Calculations on a neutral Li interstitial in CuIn2O4 (I41/amd) (28-atom cell) with HSE06 yield a net magnetic moment of the simulation cell (spin only) of 3 Bohr magnetons and a largest on-site spin moment of 0.735 Bohr magnetons.
With SCAN, we obtain for the (110) surface plane of BiCoZr (F-43m) (d_slab = 4.4 Å) (remark: doubtful: it includes the strain energy of another functional's geometry) a surface formation energy of 1.55 J/m².
Measurements on ZnRh2O4 (Fd-3m) find a volume of 11.12 Å³/atom (diffraction). Calculations on zinc rhodate spinel with r²SCAN yield an atomic volume of 11.1 Å3/atom.
With PBEsol, we obtain for the (001) surface plane of face-centered cubic titanium (d_slab = 16.2 Å) a mean nearest-neighbour distance of 2.807 Å, a film thickness t from the outermost nuclear positions of 13.98 Å and a closest atom–atom distance of 2.752 Å.
Calculations on the (0001) surface of CaMg2Sb2 (P-3m1) (22.4 Å film) with PBEsol yield a mean nearest-neighbour distance of 2.895 Å, a film thickness t from the outermost nuclear positions of 19.95 Å and a closest atom–atom distance of 2.751 Å.
Calculations on substitutional nitrogen on the oxygen site (NO) (4-fold site) in ZnHgO2 (R3m) (25% N-doped) with PBEsol yield a calculated HOMO-LUMO gap of 0.000 eV.
With rSCAN, we obtain for the (100) surface plane of Al2RuNb (I-4m2) (d_slab = 3.9 Å) (remark: doubtful: it includes the strain energy of another functional's geometry) a surface formation energy of 1.77 J/m².
With vdW-DF, we obtain for the neutral gallium vacancy (VGa) (site 2 of 4) in Ga4Te3Se (P3m1) (32-atom cell, chemical potentials of the pure elements) (remark: doubtful: it includes the strain energy of another functional's geometry) a defect formation enthalpy ΔH_f of 1.60 eV.
With MACE-MPA-0 (machine-learned potential), we obtain for rock-salt PbTe (Fm-3m) a largest normal-mode wavenumber at the simulation cell's Brillouin-zone center of 67.23 cm^-1.
Measurements on RhLaSi3 (I4mm) find a = 4.269, c = 9.829 Å (BaNiSn3 type, powder x-ray diffraction). Calculations on RhLaSi3 (I4mm) with PBE yield a cell length a of 4.293 Å, a unit-cell parameter c of 9.897 Å, a volumetric mass density of 5.936 g cm⁻³, a mean nearest-neighbour distance of 2.552 Å and a closest atom–atom distance of 2.398 Å.
Calculations on the (100) surface plane of Cd2SeS (Pmn2_1) (d_slab = 4.3 Å) with AM05 yield a CBM depth below vacuum of 3.48 eV.
With PBE+D3(BJ), we obtain for a 2D sheet of Sn2S3Se (C2/m) (1L nanosheet) a CBM depth below vacuum of 5.26 eV.
With PBEsol, we obtain for Ag2In2Au (Fmm2) a volumetric mass density of 11.01 g cm⁻³ and a mean nearest-neighbour distance of 2.855 Å.
With vdW-DF-cx, we obtain for the (001) surface plane of Pd3Ir2 (Immm) (d_slab = 13.6 Å) (remark: doubtful: it includes the strain energy of another functional's geometry) a surface formation energy of 2.37 J/m².
With PBE, we obtain for Pt3Ti3Ge2Si (P3m1) a harmonic average of the effective mass of holes over crystal directions of 0.688 m0, a Voigt–Reuss–Hill shear modulus of 61.93 GPa, a polycrystalline Young's modulus (Hill) of 164.1 GPa, a C11 of 252.0 GPa and a C12 of 115.4 GPa.
With PBE, we obtain for the (100) surface plane of FeNi3 (I4/mmm) (d_slab = 3.5 Å) a magnetic moment per atom of 1.28 μB/atom.
With PBE, we obtain for a 2D sheet of Hf4Se3STe4 a mean nearest-neighbour distance of 2.709 Å, a height difference Δz between the highest and lowest atoms of 3.376 Å, a cell length a of 7.686 Å, a mean interatomic distance between selenium and its 3 nearest neighbouring atoms of 2.681 Å and a mean interatomic distance between sulfur and its 3 nearest neighbouring atoms of 2.541 Å.
With PBE+D3(BJ), we obtain for a 2D sheet of GaInSe2 (Cm) (1L nanosheet) a cleaving energy of 0.29 J/m².
With r²SCAN, we obtain for GaAlIn6P2Sb6 (Imm2) an atomic volume of 31.2 Å3/atom.
With SevenNet-l3i5 (machine-learned potential), we obtain for GaIn2ScO6 (R3) a K_0 of 167 GPa.
Calculations on a 2D sheet of Sb2SSeTe (Pm) (1L nanosheet) with PBE+D3(BJ) yield a harmonic average of the effective mass of holes over crystal directions of 0.531 m0.
Calculations on substitutional gold on the nickel site (AuNi) in NiCoSi4 (R-3m) (site fraction 1/4) with PBE yield a DOS within ~0.4 eV of E_F of 0.188 states/eV per atom.
Calculations on As substituting for S in a sheet of TiSSe (25% As) with PBE yield an E_vac − E_F of 5.81 eV.
With LDA, we obtain for WTaSSe3 (P3m1) a DOS within ~0.4 eV of E_F of 0.374 states/eV per atom.
With HSE06, we obtain for a 2D sheet of Ge4H (outermost H replaced by Cl) a CBM depth below vacuum of 5.34 eV.
Measurements on SiO2 (amorphous) find an ionisation energy of 9.4 eV. Calculations on the (001) surface plane of α-cristobalite silicon(IV) oxide (d_slab = 15.5 Å) with PBEsol yield a VBM depth below vacuum of 7.90 eV.
With r²SCAN, we obtain for the (010) surface plane of GaIn2As2Sb (Cm) (d_slab = 4.3 Å) a CBM depth below vacuum of 3.64 eV.
Calculations on a sheet of NiBr2 (R-3m) (2 layers) with HSE03 yield a largest on-site spin moment of 1.586 Bohr magnetons.
Calculations on Ru substituting for Ti (site 2 of 2) in BaSr2Ti3O9 (P-3m1) (1 in 6) with HSE06 yield a calculated HOMO-LUMO gap of 0.000 eV.
With PBE, we obtain for magnesium metastannate (MgSnO3) (R32) (remark: doubtful) a harmonic average of the effective mass of holes over crystal directions of 2.160 m0.
Calculations on a sheet of CdSiS3 (P3m1) (2 layers) with LDA (remark: doubtful) yield an E_vac − E_F of 5.13 eV.
With RPBE, we obtain for substitutional hafnium on the tantalum site (HfTa) in Ta3BaO6 (R3m) (16.7% Hf-doped) a DOS within ~0.4 eV of E_F of 0.334 states/eV per atom.